First-principles data

[LAK] bcc vanadium metal: longitudinal speed of sound = 6.09 km/s, transverse speed of sound = 3.24 km/s, Debye temperature = 441 K [measured: longitudinal speed of sound = 6023 m/s (293 K), transverse speed of sound = 2774 m/s (293 K), Debye temperature = 383 K (A2)]
[G₀W₀@HSE06] TiOBr (titanium(III) oxybromide) (#59), geometry from r2SCAN+U with rVV10 dispersion: calculated least direct gap = 2.91 eV [measured: band gap = 1.65 eV (bulk)]
[PBE+U] gillespite (BaFeSi4O10): isotropic shear modulus = 27.1 GPa, isotropic Young's modulus = 73.2 GPa, isotropic Poisson's ratio = 0.349, elastic constant C11 = 160 GPa, elastic constant C12 = 79.2 GPa, elastic constant C13 = 51.4 GPa
[BEEF-vdW] tetragonal Mn2B (I4/mcm) (remark: in its own antiferromagnetic order): magnetic moment = 0.00 μB/atom
[rev-vdW-DF2] tetragonal scheelite BiVO4 (I41/a): volume = 12.9 Å³/atom [measured: BiVO4 (Pbcn): volume = 13.51 Å³/atom (diffraction)]
[LAK] hexagonal Mn5Si3 (#193): spin moment of Mn = 3.43 μB [measured: ordered moment = 2.3 μB (for Mn, the largest of the sites' moments)]
[AM05] EuO (europium(II) oxide) (#225): spin moment of Eu = 6.51 μB [measured: ordered moment = 6.9 μB (rock salt, for Eu)]
[r²SCAN] Rb (Im-3m): lattice constant a = 5.747 Å [measured: a = 5.63 Å (bcc)]
[LAK] Ba3ThSe7 (Imm2): volume = 33.4 Å³/atom
[revPBE] AgCd2GaS4 (Pmn21): lattice constant a = 8.329 Å, lattice constant b = 7.069 Å, lattice constant c = 6.752 Å [measured: a = 8.139, b = 6.939, c = 6.601 Å (on the paper's own axes)]
[G₀W₀@HSE06] ferroelectric tin hypothiodiphosphate, r2SCAN-optimized structure: calculated band gap = 3.42 eV
[r²SCAN] IrSe2 (iridium(IV) selenide) (#62): cohesive energy = 4.47 eV per atom